Simulation summary

Ca9Ir [No. 164] by r²SCAN -> bulk elastic modulus 19 GPa
Ce2IrAg [No. 11] by r²SCAN (remark: the magnetic order is undecided) -> site magnetic moment (max.) 0.92 μB, magnetization 0.23 T, absolute spin polarisation at the Fermi level 57 %, FM stabilisation energy against the most favourable competing order 1 meV per magnetic atom
Ba4Nb12O19 [No. 65] by r²SCAN -> ρ_calc 6.99 g cm⁻³, E_compound − E_competing phases 18 meV/atom, cohesion energy 6.67 eV/atom, density of states at the Fermi level 0.17 per eV per atom
Mn4SiB4 [No. 71], (001)-oriented surface by r²SCAN -> E_vac − EF 5.0 eV
HfTiSb [No. 139], (116)-oriented surface by r²SCAN -> E_vac − EF 3.8 eV
Zn4(NH2)2ClF5 [No. 6] by r²SCAN -> mean atomic volume 13 Å^3/atom
CuRu2O6 [No. 71] by r2SCAN+U -> site magnetic moment (max.) 1.11 μB, magnetization 0.00 T
LaCu4Ag [F-43m], (110) surface by r²SCAN -> E_vac − EF 3.5 eV
Ca2MgMoO6 [No. 2] by r²SCAN -> shear modulus G 51 GPa, Young's modulus 134 GPa
beta-NaGaO2 by r2SCAN+rVV10 -> magnetic moment 0.0 μB per atom
Sr3MgTa2O9 [No. 14], (010)-oriented surface by r²SCAN -> γ_surf 1.4 J m-2
H3P7O9 [P-1] by r²SCAN -> mean atomic volume 17 Å^3/atom
NaSr4AuS4 [Cmcm] by r²SCAN -> E_f -2.0 eV/atom
KCuBeTiSe3S [No. 40] by r²SCAN -> bulk elastic modulus 25 GPa
CoIn3 [No. 136] by r2SCAN+rVV10 -> mean atomic volume 20 Å^3/atom; vs observed: volume 20.70 Å³/atom (diffraction)
YPtAl [No. 62] by r²SCAN -> square root of the Fermi-surface average of v_F² 4.42 10⁵ m/s, ωp,a 3.85 eV, b-axis plasma frequency 3.87 eV, Drude plasma frequency for E ∥ c 2.88 eV